- rock-salt lead monotelluride in Fm3̄m, after r2SCAN+rVV10 structural relaxation: CAM-B3LYP calculated bandgap energy 3.32 eV [experimental value: band gap = 0.32 eV (rock salt, 300 K, earlier experiment)]
- rock-salt europium sulphide in Fm3̄m: revPBE+D3 elastic stiffness coefficient c33 162 GPa, elastic stiffness coefficient c44 27.4 GPa, elastic stiffness coefficient c66 27.4 GPa [experimental value: C44 = 27 GPa (ultrasonic velocity)]
- defect chalcopyrite cadmium indium telluride in I4̄: RPBE cell parameter a 6.567 angstrom, c-axis length 12.929 angstrom [experimental value: a = 6.205, c = 12.401 Å (X-ray diffraction)]
- D023 zirconium trialuminide: vdW-DF2 cell volume per atom 18.1 Å³ per atom [experimental value: volume = 17.28 Å³/atom (diffraction)]
- cubic zinc monosulfide: PBE enthalpy of formation -0.82 eV per atom [experimental value: formation enthalpy = -203 kJ/mol (zinc blende, 298 K)]
- monoclinic KCu₃S₂ in C2/m: vdW-DF-cx calculated bandgap energy 0.51 eV [experimental value: band gap = 1.46 eV (powder, UV-vis absorption)]
- hexagonal Pr₃Ga₃Ge₂O₁₀S₃ in P6̄2c, using the r²SCAN-relaxed structure: r²SCAN with independent particles and HSE06's gap, where absorption reaches 1 per μm (remark: 4f levels left out) calculated Eg^opt 4.61 eV
- bcc elemental iron in Im3̄m: rVV10 cell parameter a 2.840 angstrom [experimental value: a = 2.932 Å (bcc, high-temperature, above 1394 C)]
- trigonal CaZn₂P₂ in P3̄m1: SCAN cell volume per atom 18.8 Å³ per atom [experimental value: volume = 19.31 Å³/atom (diffraction)]
- spinel zinc chromite: PBE+U isotropic shear modulus 73.3 GPa, orientation-averaged Young's modulus 193 GPa, ν (polycrystalline) 0.316, elastic stiffness coefficient c11 252 GPa, elastic stiffness coefficient c12 135 GPa, elastic stiffness coefficient c13 135 GPa
- antifluorite dimagnesium germanide in Fm3̄m, using the r²SCAN-relaxed structure: HISS calculated bandgap energy 0.68 eV [experimental value: band gap = 0.57 eV]
- orthorhombic MgTe₂O₅ in Pbcn: revPBE static k value 15.5 [experimental value: static permittivity = 10.5 (ceramic, at 5.3 GHz)]
- ilmenite-type sodium metabismuthate, using the r²SCAN-relaxed structure: G₀W₀@r²SCAN, plus r²SCAN's shift by spin-orbit coupling calculated bandgap energy 3.05 eV [experimental value: band gap = 2.53 eV]
- orthorhombic calcium tantalum oxynitride in Pmc2₁: revTPSS cell volume per atom 12.3 Å³ per atom
- rhombohedral silver tantalate in R3c: PBE calculated min. direct gap 2.19 eV
- L21 Ni₂HfSn: r²SCAN+D3 cell volume per atom 14.9 Å³ per atom [experimental value: volume = 15.19 Å³/atom (diffraction)]